Simulation summary

RuFeTe4 (P2/m), +2% [010] uniaxial strain, lateral dimensions fixed; HSE06; calculated smallest direct gap: 1.601 eV
RbAlO2 (Fd-3m), (110) biaxial strain, ε = +1.5%; LDA; calculated smallest direct gap: 2.983 eV
Pb2HfTiO6 (P4mm); GW (G0W0@PBE); calculated smallest direct gap: 3.259 eV
Zn2HgSeTe2 (P3m1); HSEsol; calculated smallest direct gap: 0.530 eV
In2GaAlAs4 (Pmm2), (010) biaxial strain, ε = +1.2%; HSE06; calculated smallest direct gap: 0.921 eV
ScGe2SbSe5 (P3m1), -0.75% biaxial strain in the (0001) plane; r2SCANh; calculated smallest direct gap: 1.187 eV
NaBiS2 (R-3m), +3% uniaxial strain along [11-20]; HSE03; calculated smallest direct gap: 2.035 eV [experiment: NaBiS2 (alloy, Fm-3m): band gap = 1.4 eV (nanostructure, optical absorption)]
wurtzite GaAs (P63mc); GW (G0W0@PBE); calculated smallest direct gap: 0.907 eV [experiment: GaAs (F-43m): band gap = 1.42 eV (300 K, bulk)]